Calculated properties

## NaCl-type calcium telluride, -3.6% isotropic strain within the (001) plane
GGA-PBEsol results
volume: 29.4 Å3/atom
experiment: unstrained CaTe (Fm-3m): volume 31.93 Å³/atom (diffraction)

## Pd2LaAs2 [I4/mmm]
GGA-PBEsol results
volume: 19.0 Å3/atom